Benchmark for Eu2VO4 (I4/mmm)

Volume. Calculations give 12.83 Å³/atom with r2SCAN meta-GGA, 12.71 Å³/atom with r²SCAN+rVV10 and 12.96 Å³/atom with DFT (PBE). Measurements give 13.22 Å³/atom (diffraction) and 13.06 Å³/atom (diffraction).